Computed values

HfSiO4 (No. 216), +2% equibiaxial strain in (111), other strain components zero by DFT-PBE → E_strain 12.72 meV/atom, average in-plane stress (σxx + σyy)/2 (tensile > 0) 4.428 GPa
Zn2Mg3O5 (No. 12), uniaxial ε_[001] = +3%, ε⊥ = 0 by rigid-ion Morse (force field) → E_strain 8.312 meV/atom, uniaxial tensile stress (negative in compression) 9.357 GPa
CuBa2H6 (No. 64) by DFT-PBEsol → D(E) averaged from about 0.4 eV below to about 0.4 eV above EF 0.172 states/eV per atom
Tl3Ge (P63/mmc) by DFT-r2SCAN (remark: doubtful: it includes the strain energy of another functional's geometry) → heat of formation 0.26 eV/atom
GeS, sheet by DFT-PBE → electron affinity χ 3.20 eV
wurtzite MgO (No. 186) by DFT-HSE06 → computed smallest direct gap 5.094 eV [expt.: MgO (rock-salt, Fm-3m): band gap 7.8 eV (approximate)]
Te-I by SevenNet-0 (machine-learned potential) (remark: doubtful: it relaxed to a cell whose proportions differ from the given one's by over 8%) → cell volume per atom 32.7 Å3/atom [expt.: volume 33.94 Å³/atom (diffraction)]
InGaAs2 (P-4m2), on the lattice of InGaP2 by HSE06+D3(BJ) → computed smallest direct gap 1.211 eV [expt.: unstrained Ga0.5In0.5As (alloy, F-43m): band gap 0.81 eV]
VTiO4 (No. 119), initialized in the F222 phase by DFT-PBE → D(E) averaged from about 0.2 eV below to about 0.2 eV above EF 0.548 states/eV per atom, spin polarisation of the electronic states near the Fermi level 95.44 %, highest spin moment of any atom 0.978 Bohr magnetons, energy difference ΔE with respect to the I-4m2 phase 0.00 meV/atom
4H-ZnS by DFT-PBE → cell volume per atom 20.2 Å3/atom [expt.: volume 19.81 Å³/atom (4-layer polytype, diffraction)]
MgMn4S6 (R-3), -3.6% biaxial strain in the (0001) plane, other dimensions held by DFT-PBEsol → D(E) averaged from about 0.4 eV below to about 0.4 eV above EF 0.600 states/eV per atom, spin polarisation of the electronic states near the Fermi level 0.30 %, highest spin moment of any atom 2.612 Bohr magnetons, E_strain 15.19 meV/atom, average in-plane stress (σxx + σyy)/2 (tensile > 0) -4.526 GPa
GeSiO4 (No. 65), uniaxial strain ε = -1.5% along [100] by PBE0@PBE → computed smallest direct gap 5.893 eV
AgKTe (No. 129), uniaxial strain ε = +1.5% along [100] by DFT-PBEsol (remark: without LO-TO splitting) → top zone-centre optical mode 132 cm^-1
Li2LuCl5 (I4/m), -2.25% uniaxial strain along [110], other dimensions held by DFT (LDA) → E_strain 1.723 meV/atom, uniaxial tensile stress (negative in compression) -1.011 GPa
Hf2ZrGeO8 (P2/m), -1% biaxial strain in the (001) plane by HSE06@PBE → computed smallest direct gap 4.464 eV
Ta2LiNaO6 (No. 146) by MACE-MPA-0 (machine-learned potential) → cell volume per atom 11.7 Å3/atom
Mg2CdZn3S6 (P3m1) by MACE-MPA-0 (machine-learned potential) → min. optical phonon freq. at Γ (imag. as negative) 32.16 cm^-1
AgLuSeTe (No. 160) by PET-OMat-S+D3(BJ) (machine-learned potential) → elastic stiffness constant C44 11.36 GPa
chalcopyrite MgSiP2, biaxially strained by +3% in the (001) plane by HSE06@PBE → computed smallest direct gap 1.778 eV [expt.: unstrained MgSiP2 (chalcopyrite, I-42d): band gap 2.34 eV (UV-vis-NIR transmittance)]
Sr2NbSnO6 (P4/mmm) by AM05 → heat of formation -2.53 eV/atom
Sn2SrBaS6 (No. 44) by MACE-MPA-0 (machine-learned potential) → min. optical phonon freq. at Γ (imag. as negative) -69.14 cm^-1
GeSb2S2Te2 (No. 8), at 1 GPa by DFT-r2SCAN → cell volume per atom 29.3 Å3/atom
Nb2CO (No. 166), uniaxial strain ε = -1% along [1-100] by DFT-PBEsol → D(E) averaged from about 0.2 eV below to about 0.2 eV above EF 0.296 states/eV per atom, average vF 7.198 10⁵ m/s, E_strain 1.115 meV/atom, uniaxial tensile stress (negative in compression) -3.112 GPa
Hf2S3Se (No. 156) by PBE+D3(BJ) → computed smallest direct gap 1.347 eV